## MgZn5O6 (P3m1)
PBE results
calculated smallest direct gap: 1.088 eV

## KBiHf2O6 (Pmm2)
HSE06 results
calculated smallest direct gap: 4.543 eV

## lithium beryllium silicate (C222_1), -1.5% (001) biaxial strain
PBE0@PBE results
calculated smallest direct gap: 8.484 eV

## NaMgAs (P4/nmm), -2.25% (001) biaxial strain
WC results
calculated smallest direct gap: 1.026 eV

## Mg2HfTiO6 (Pmm2)
HSE06 results
calculated smallest direct gap: 4.539 eV

## MgZnSi2O6 (Cm), +1.5% (100) biaxial strain
PBE0@PBE results
calculated smallest direct gap: 6.314 eV

## CuYS2 (Pnma)
PBE+D3(BJ) results
calculated smallest direct gap: 1.144 eV

## VCoSi (F-43m), biaxially strained by -3% in the (001) plane, cell otherwise fixed
GW (G0W0 from PBEsol) results
calculated smallest direct gap: 1.625 eV

## wurtzite zinc telluride (P6_3mc)
GW (G0W0 from PBE) results
calculated smallest direct gap: 2.276 eV
observed: ZnTe (P63mc): band gap 2.3 eV (nanostructure, micro-photoluminescence of single nanowires at room temperature)

## Al3B5N8 (Pmm2)
HSE06@PBE results
calculated smallest direct gap: 4.301 eV

## In2AlP2As (P3m1)
HSE06@PBE results
calculated smallest direct gap: 1.505 eV

## Pb2BiNbO6 (Amm2), biaxially strained by -3% in the (010) plane, cell otherwise fixed
RPBE results
remark: doubtful: it relaxed to a cell whose proportions differ from the given one's by over 8%
calculated smallest direct gap: 1.980 eV

## Sc4AlGaN6 (C2/m), +2.4% biaxial strain in the (001) plane
LDA (VWN) results
calculated smallest direct gap: 1.391 eV

## Al4SiO8 (C2/m), at 1.5 GPa
PBEsol results
calculated smallest direct gap: 4.689 eV
observed: Al4SiO8 (mullite, Pbam) at ambient pressure: band gap 7.7 eV (single crystal, electron energy loss)

## InScO3 (P6_3/mmc)
RPBE results
calculated smallest direct gap: 2.555 eV

## ordered AlP0.75As0.25 (Cm)
PBEsol results
calculated smallest direct gap: 1.588 eV

## SnZnO2 (P4mm), at 1 GPa
HSE06@PBE results
calculated smallest direct gap: 2.276 eV

## corundum-type rhodium(III) oxide, +1.5% (10-10) biaxial strain
revTPSS results
calculated smallest direct gap: 1.024 eV
observed: unstrained Rh2O3 (III, Pbca): band gap 1.2 eV

## Mg3CTe (Pm-3m), +0.8% biaxial strain in the (001) plane
PBE results
calculated smallest direct gap: 0.758 eV

## InAlPSb (Pmm2), +2.4% uniaxial strain along [001]
GW (G0W0 from PBE) results
calculated smallest direct gap: 0.579 eV

## GaIn2BN4 (Cm)
GW (G0W0 from PBE) results
calculated smallest direct gap: 0.862 eV

## cubic barium stannate (Pm-3m), +2% (111) biaxial strain
PW91 results
calculated smallest direct gap: 0.626 eV
observed: unstrained BaSnO3 (cubic perovskite, Pm-3m): smallest direct gap 3.57 eV (single crystal, 300 K, STEM-EELS)

## GeSi2C3 (P3m1), on the lattice of PbSi2C3
HSE06@PBE results
calculated smallest direct gap: 3.974 eV

## beta-magnesium arsenide (P-3m1), -2% (10-10) biaxial strain
HSE06@PBE results
calculated smallest direct gap: 1.661 eV
observed: unstrained Mg3As2 (cubic, Ia-3): band gap 2.6 eV